Computed values

At the DFT-r2SCAN level, Cr2SeTe [P4mm] (on the lattice of Mn2SeTe) shows a net spin moment of 0.2 μB per atom.
According to DFT-r2SCAN, InGaAlSb3 [Cm] has a longitudinal wave velocity of the polycrystalline aggregate of 4.176 km/s, a polycrystalline transverse sound velocity of 2.388 km/s and a Θ_D (elastic) of 251.3 K.
At the DFT-PBEsol level, Ge₂CO₆ [C222, orthorhombic] (remark: doubtful) shows a hole eff. mass (directional harmonic avg.) of 3.385 m_e.
As measured, BaBiO3 (Fm-3m) has a volume of 16.90 Å³/atom (diffraction). At the DFT-PBE level, cubic barium bismuthate [Fm3̄m, cubic] shows an average volume per atom of 18 Å^3/atom.
At the DFT-PBEsol level, alpha-NiS [P63/mmc] shows a lowest Γ-point phonon frequency excluding acoustic modes (imaginary reported as negative) of 94.42 cm⁻¹.
At the DFT (LDA) level, TaNbO₅ [Pmn2₁, orthorhombic] (+1% [010] uniaxial strain, lateral dimensions fixed) shows a strain-induced change in total energy of 1.411 meV per atom and an axial stress under uniaxial loading (tensile positive) of 3.677 GPa.
According to DFT-PBE, VTiCN [P4/mmm, tetragonal] (+2% [001] uniaxial strain, lateral dimensions fixed) has a density of states within about 0.2 eV of the Fermi energy of 0.552 states/eV per atom and an average band velocity magnitude at E_F of 4.768 10⁵ m/s.
According to WC, TiIr₂PtSi₄ [Pm, monoclinic] has a density of states within about 0.2 eV of the Fermi energy of 0.480 states/eV per atom.
According to DFT-PBE, Li₄H₃O₃Br [P2₁/m, monoclinic] has a calculated lowest direct band-gap energy E_dir of 4.564 eV.
At the PBE+D4 level, Sr₂CuO₂Br₂ [I4/mmm, tetragonal] (biaxial ε_∥ = -2.4%, (100) plane) shows a density of states within about 0.2 eV of the Fermi energy of 0.135 states/eV per atom, a strain-induced change in total energy of 6.036 meV per atom and an average of the two in-plane principal stresses (tension taken as positive) of -2.147 GPa.
At the PBE+U level, LiFeMnO₄ [Imma, orthorhombic] shows a net spin moment of 0.3 μB per atom.
At the PET-OMAD-S (machine-learned potential) level, HgGaAlTe₄ [I4̄, tetragonal] shows a bulk modulus K of 28 GPa.
According to PET-OMAD-S (machine-learned potential), Ga₃P₂Sb [P3m1, trigonal] has a Hill-averaged shear modulus G_H of 35.54 GPa, a Young's modulus (Voigt–Reuss–Hill average) of 90.39 GPa, an elastic stiffness constant C11 of 115.0 GPa, an elastic stiffness constant C12 of 42.72 GPa, an elastic stiffness constant C13 of 35.31 GPa and an elastic stiffness constant C33 of 137.6 GPa.
According to PW91, ordered In₀.₄Ga₀.₆As [R3m, rhombohedral] (biaxial ε_∥ = +3%, (0001) plane) has an average volume per atom of 28 Å^3/atom.
According to rev-vdW-DF2, SnWS₂Se₂ [P2/m, monoclinic] (under 2 GPa) has an average volume per atom of 21 Å^3/atom.
At the HSE06@PBE level, SnSi3O8 [R3m] (at 7.5 GPa) shows a calculated lowest direct band-gap energy E_dir of 5.298 eV.